DFT results

* Ba2SnBi2 intermetallic (Immm, #71): PBEsol lowest optical phonon at the zone centre (negative if imaginary) 36.58 cm⁻¹
* BaRhIrSn2 intermetallic (P4/nmm, #129): SevenNet-0 (machine-learned potential) bulk modulus 88 GPa
* iron silicide Fe5Si (P-3m1, #164), (10-10)-oriented surface, 13.6-Å-thick slab: LDA density of states within about 0.2 eV of the Fermi level 0.919 states/eV per atom, spin polarisation near the Fermi level -16.35 %, largest spin moment on one atom 2.628 μB
* W2IrCo intermetallic (P4/mmm, #123), neutral Ir on the W site, supercell size: 32 atoms, reference: pure elements: PBEsol formation energy -0.10 eV
* yttrium iridium platinum silicide Y2Ir3PtSi4 (P-4m2, #115), neutral Pt on the Si site (site 3 of 3), supercell size: 30 atoms, reference: pure elements: HSE06 (remark: doubtful: it includes the strain energy of another functional's geometry) formation energy 2.21 eV
* GeS (R3m), (11-20) surface, 9.4 Å film: HSE06@PBE electron affinity 3.83 eV; vs lab value: GeS (Pnma): electron affinity 4.11 eV (photoemission ionisation energy minus band gap)
* LaAl intermetallic (Cmcm, #63): r2SCAN density of states within about 0.4 eV of the Fermi level 0.600 states/eV per atom
* Sr2Cu intermetallic (C2/m, #12), neutral Cu vacancy, 36-atom host supercell: r2SCAN density of states within about 0.4 eV of the Fermi level 0.829 states/eV per atom
* GaAlBN3 (Cmc21, #36), neutral interstitial N, 24-atom host supercell: HISS calculated gap between filled and empty levels 2.727 eV, net spin moment of the cell 1 μB, largest spin moment on one atom 0.256 μB
* yttrium iridium oxide Y3IrO (Cmcm, #63), (100)-oriented surface, 7.3-Å-thick slab: HSE06 work function 3.07 eV
* Hf2CrSi2 (P4/mbm), (100) surface, 12.8 Å film: HSE06 calculated band gap 0.00 eV
* Zr3SSe5 (P3m1), neutral S vacancy, 36-atom cell, from the pure elements: HSE06+D3(BJ) (remark: doubtful: it includes the strain energy of another functional's geometry) formation energy 4.68 eV